formula, space group, system, theory, remark, result, lab value
CoRu₅Ta₂, P4/mmm, under biaxial strain of +1.5% in the (100) plane, DFT-r2SCAN, -, lattice constant c 7.755 Å; density 13.44 g/cm³; mean distance to the nearest neighbour 2.683 Å; shortest distance from Ru to its first shell of neighbours 2.669 Å; longest distance from Ru to its first shell of neighbours 2.790 Å; strain normal to the (100) plane -1.767 %, -
AuSi6F5, Cmcm, -, r2SCAN+D3(BJ), doubtful: the gap is so narrow that the bands may be crossed or inverted, calculated band gap 0.1 eV, -
CaAs, P6̄2m, -, DFT-HSE06, -, calculated band gap 0.5 eV, -
Ni₅Mn, C2/m, -, DFT-r2SCAN, -, density of states within about 0.2 eV of the Fermi level 0.818 states/eV per atom; spin polarisation near the Fermi level -62.92 %; largest spin moment on one atom 3.509 μB, -
PdNb₈, Fmmm, -, GFN1-xTB (tight binding), -, bulk modulus 100 GPa, -
Co3Pt3Cu, Cm, +6.75% shear strain between [001] and [010], DFT-HSE06, -, calculated band gap 0.0 eV, -
NbAu₃Se₃Te, R3m, -, DFT-HSE06, -, onset of strong absorption (10 per μm) 2.382 eV; reflectance at 589 nm 29.77 %; refractive index at 589 nm 3.399; extinction coefficient at 589 nm 0.081; refractive index at 193 nm 1.581; extinction coefficient at 193 nm 1.245, -
Al₆MoNb, P4/mmm, -, MACE-MPA-0 (machine-learned potential), -, formation energy -0.4 eV per atom, -
Ni₂NbSi, Fm3̄m, -, RPA@PBEsol, doubtful: it includes the strain energy of another functional's geometry, formation energy -0.3 eV per atom, -
GaTi₆Si, P6̄m2, -, PET-OMAD-S (machine-learned potential), -, volume 15 Å³ per atom, -
Cs5LiSbAs, R3m, -, PET-OMat-S (machine-learned potential), -, shear modulus (Hill average) 4.27 GPa; Young's modulus (Hill average) 11.31 GPa; elastic constant C11 19.72 GPa; elastic constant C12 9.86 GPa; elastic constant C13 3.27 GPa; elastic constant C33 24.73 GPa, -
C₃H₂₀N₄S₁₀, Fmm2, under 0.5 GPa pressure, r2SCAN+D3(BJ), without LO-TO splitting, highest zone-center phonon frequency 3207 cm⁻¹, -
PdS₂O₅, C2/c, under biaxial strain of +2.4% in the (010) plane, r2SCAN+rVV10, -, volume 14 Å³ per atom, -
ReSTe, P6̄m2, -, PET-OMat-S (machine-learned potential), doubtful: it includes the strain energy of another functional's geometry, formation energy 0.0 eV per atom, -
AuFe₈, Immm, non-spin-polarized, HSE03, "doubtful: the cells may differ in a second way, such as a distortion that only some of them made, so their differences needn't come from the stated change", density of states within about 0.4 eV of the Fermi level 1.066 states/eV per atom, -
inverse Heusler CoMn₂Si, -, -, SevenNet-l3i5 (machine-learned potential), -, formation energy -0.4 eV per atom, -
Al₆Se₅S, P3m1, -, PBEsol+D3, -, mean electron effective mass 0.52 electron masses, -
Fe₃YCa₂O₈, P4/mmm, -, PET-OMat-S (machine-learned potential), -, shear modulus (Hill average) 44.28 GPa; Young's modulus (Hill average) 119.4 GPa; elastic constant C11 228.8 GPa; elastic constant C12 122.3 GPa; elastic constant C13 74.09 GPa; elastic constant C33 193.0 GPa, -
NiCoZr₂, Amm2, -, DFT-HSE06, -, density of states within about 0.2 eV of the Fermi level 0.611 states/eV per atom; mean Fermi velocity 4.744 10⁵ m/s, -
TiVAs₂, Pmc2₁, lattice parameters set to VCrAs₂ values, PBEsol+DMFT, -, largest lasting moment of a d shell in the paramagnet 0.453 μB; largest instantaneous moment of a d shell 1.922 μB; mass enhancement of the quasiparticles 1.393, -
MnSrNa₂P₂O₈, P3̄m1, -, revTPSS, doubtful: it includes the strain energy of another functional's geometry, formation energy -2.3 eV per atom, -
NbTaBa₄O₉, P3c1, -, DFT-PBEsol, doubtful: the result may have an error that comes from the set-up or the analysis, mean electron effective mass 2.48 electron masses, -
BaAs₂O₆, C2/c, -0.75% uniaxial deformation along [001], DFT-PBEsol, -, volume 14 Å³ per atom, -
V₂NbSe₄Te₂, P3m1, in the ferromagnetic phase, HSE06+D3(BJ), -, largest spin moment on one atom 1.322 μB, -
CrVHf₄N₄, Cm, -, DFT-PBEsol, -, density of states within about 0.2 eV of the Fermi level 0.432 states/eV per atom, -
InPd₂Zn, Fm3̄m, -, vdW-DF-cx, -, density of states within about 0.2 eV of the Fermi level 0.361 states/eV per atom; mean Fermi velocity 9.921 10⁵ m/s; shear modulus (Hill average) 21.86 GPa; Young's modulus (Hill average) 62.40 GPa; elastic constant C11 146.7 GPa; elastic constant C12 140.4 GPa, -
L12 Pd₃Fe, -, -2.4% uniaxial deformation along [110], DFT-r2SCAN, -, volume 14 Å³ per atom, -
CaSc2In4, I4/mmm, -, DFT-r2SCAN, -, bulk modulus 59 GPa, -
AlNi₆Mn, P4/mmm, -, r2SCAN+SOC, -, net magnetic moment 0.8 μB per atom, "Mn0.5Al0.5Ni3 (alloy, Pm-3m): saturation moment per atom = 0.465 μB (Spontaneous magnetisation extrapolated to 0 K)"
Hf₂MgB₆, P6/mmm, -, DFT-r2SCAN, -, volume 10 Å³ per atom, -
Cd₂Au₃PdCa₂, P3m1, lattice parameters set to Ca₂PdAu₃In₂ values, MACE-MPA-0 (machine-learned potential), -, bulk modulus 56 GPa, -
MnRu₂, P3̄m1, lattice parameters set to Fe₂Mn values, PBEsol+SOC, -, net magnetic moment 0.5 μB per atom, -